mBJ gives Ba2LaO6Ta (space group R-3, #148) ([1-100] axis strained uniaxially by +1.6%) (remark: doubtful: the cells may differ in a second way, such as a distortion that only some of them made, so their differences needn't come from the stated change) a computed lowest direct band-gap energy E_dir of 5.002 eV.

SOGGA predicts that PdPt3Te4 (space group C2/m) has an atomic volume of 21.0 Å3/atom.

MACE-MPA-0+D3(BJ) (machine-learned potential) predicts that InLi5O4 (space group C2/m, #12) has an arithmetic mean of the Voigt and Reuss shear moduli of 38.09 GPa, an isotropic Young's modulus in the Voigt–Reuss–Hill (VRH) scheme of 99.67 GPa, a VRH Poisson's ratio of 0.308, a longitudinal wave velocity of the polycrystalline aggregate of 6.428 km/s, an isotropic aggregate VS of 3.384 km/s and a Debye temperature derived from elastic moduli of 511.9 K.

LDA predicts that erbium oxide fluoride (space group P4/nmm, #129) has a largest local spin magnetic moment μ_spin of 2.842 μB.

vdW-DF2 gives As4Mg3Na2Rb2Zn (space group Fmm2, #42) a formation energy of -0.64 eV/atom.

PBEsol predicts that CaINSr (space group P-3m1, #164) has a lowest zone-center optical phonon frequency (negative if imaginary) of 49.03 cm⁻¹, an orientation-averaged phonon thermal conductivity at room temperature of 2.840 W/(m K), a κL perpendicular to c at room temperature of 3.453 W/(m K), a lattice thermal conductivity in the c direction at room temperature of 1.615 W/(m K), a direction-averaged lattice contribution to the thermal conductivity at room temperature with every element isotopically pure of 2.845 W/(m K) and a relative permittivity εr (electronic contribution, averaged over directions) of 5.824.

PBEsol gives Zn2Ga2O5 (space group R3m) (-1.5% biaxial strain in the (10-10) plane) a computed lowest direct band-gap energy E_dir of 1.181 eV.

PBEsol predicts that Au2Pd2SbSn (space group R3m, #160) has a computed bandgap of 0.00 eV.

r²SCAN predicts that NiGaSn (space group F-43m) has a formation energy of -0.25 eV/atom.

r²SCAN predicts that IrS2Tl (space group R-3m, #166) has a density of states within about 0.2 eV of the Fermi energy of 0.128 states/eV per atom.

r²SCAN predicts that Lu4SiGe3O14 (space group R-3m) has an electron effective mass of 0.36 m_0.

HSE06 predicts that K3ScCl6 (space group R-3) has a computed lowest direct band-gap energy E_dir of 5.898 eV.

r²SCAN gives AgSeTl (space group Pnma, #62) a density of 8.741 g/cc, a mean nearest-neighbor separation of 2.862 Å, a lattice constant a of 8.429 Å, a lattice parameter b of 4.667 Å, a c lattice constant of 7.556 Å and an average distance from the Se site to its 4 nearest neighbors of 2.779 Å. Experimentally, AgSeTl (Pnma) has a density of 8.93 g/cm³ (TiNiSi type, X-ray diffraction) and a = 7.476, b = 4.638, c = 8.69 Å (diffraction, on the paper's own axes).

SG4 gives AlSiTi (space group P-62m, #189) a formation energy of -0.52 eV/atom.

PBEsol gives SrAuGaN (space group P4/nmm) (remark: doubtful) a density of states within about 0.2 eV of the Fermi energy of 0.249 states/eV per atom.

PBEsol predicts that SrAl3Si (space group I4mm) has a bulk modulus of 61 GPa.

PET-MAD-S 1.6 (machine-learned potential) gives As3GaIn3Sb (space group Pm, #6) a formation energy of -0.32 eV/atom.

PBEsol gives Cd2O4V (space group C2/m, #12) an atomic volume of 13.0 Å3/atom.

rSCAN predicts that AlAsB3P3 (space group Amm2, #38) (P = 1.5 GPa) has an atomic volume of 14.2 Å3/atom.

LAK gives antiperovskite Ba3OSn a formation energy of -1.56 eV/atom.

r²SCAN gives GeHfO3 (space group R3m, #160) a formation energy of -2.65 eV/atom.

optB88-vdW predicts that HgP2 (space group Pna21, #33) ([001] axis strained uniaxially by +1.5%) has an atomic volume of 23.4 Å3/atom.

PET-OMAD-S (machine-learned potential) gives AlCu2InS4 (space group I-42m, #121) ([001] axis strained uniaxially by -3%) an E_strain of 2.408 meV atom⁻¹ and a stress along the uniaxial loading direction (positive for tension) of -1.336 GPa.

r²SCAN predicts that AgHg2InS3Se (space group Cm, #8) has a max. Γ phonon freq. (computed cell) of 312.3 cm⁻¹ and an enthalpy of mixing ΔH_mix from the Cm end members AgHg2InS4 and AgHg2InSe4 of 2.524 meV atom⁻¹.